First-principles data

We ran DFT-HSE06 on Cr2Ir (Fd-3m) and found that its calculated energy gap is 0.00 eV.

We ran DFT-r2SCAN on ordered In₂Se₂.₅S₀.₅ (Pm) (on the lattice of Sc4Se5S) and found that its calculated energy gap is 0.94 eV.

When ordered Mg₀.₂₅Zn₀.₇₅Se (Pmm2) is calculated with TM, the calculated energy gap is 1.79 eV.

We ran DFT-HSE06 on Sc3Ru2Tl (P4/mmm) (on the lattice of Sc3Ru2Al) and found that its calculated energy gap is 0.00 eV.

When ordered Sc₀.₇₅Ga₀.₂₅N (Cmmm) is calculated with DFT-HSE06, the calculated energy gap is 1.57 eV.

We ran DFT-PBEsol on In₃CuSb₂Te₂ (P4̄m2) (-1% uniaxial strain along [100]) and found that its calculated energy gap is 0.00 eV.

When Al₂B₃N₅ (I4̄m2) (at 2 GPa) is calculated with DFT-HSE06, the calculated energy gap is 3.75 eV.

When Al₂Cs₂P₂S (C2/m) is calculated with DFT-HSE06, the calculated energy gap is 2.60 eV.

When boron thiophosphate (BPS₄) (I222) is calculated with HSE06+D3 (remark: doubtful: it relaxed to a cell whose proportions differ from the given one's by over 8%), the calculated energy gap is 3.38 eV. As measured, BPS4 (alloy, Ibam) has a band gap of 3.3 eV (UV-vis-NIR spectroscopy).

We ran PBE0-1/3 on ordered Mg₀.₄Cd₀.₆S₀.₄Te₀.₆ (Imm2) and found that its calculated energy gap is 2.85 eV.

We ran HSEsol on Al3P2Sb (I-4m2) and found that its calculated energy gap is 1.56 eV.

We ran DFT-HSE06 on CoIr3Sb4Te4 (R3) and found that its calculated energy gap is 1.16 eV.

We ran BEEF-vdW on CsScTe2 (P63/mmc) and found that its calculated energy gap is 1.00 eV.

We ran DFT-PBEsol on Ba2Ag3P (Pmm2) and found that its calculated energy gap is 0.00 eV.

When C (Fd-3m) (+2.25% shear strain between [001] and [110]) is calculated with HISS, the calculated energy gap is 6.04 eV. Experiment gives unstrained C (diamond, Fd-3m) a band gap of 5.45 eV.

We ran DSH on PNSe (P32) and found that its calculated energy gap is 2.99 eV.